Calculated properties

Task: estimate the PBE result for MnP-type NiSi (under an applied pressure of 10 GPa).
Answer: average volume per atom 11.6 Å^3/atom
Measurements on NiSi (Pnma) at ambient pressure find a volume of 12.10 Å³/atom (diffraction).

Task: estimate the PET-OMat-S (machine-learned potential) result for cubic AgTaO3.
Answer: average volume per atom 12.8 Å^3/atom
When AgTaO3 (R3c) is measured, the volume is 12.10 Å³/atom (diffraction).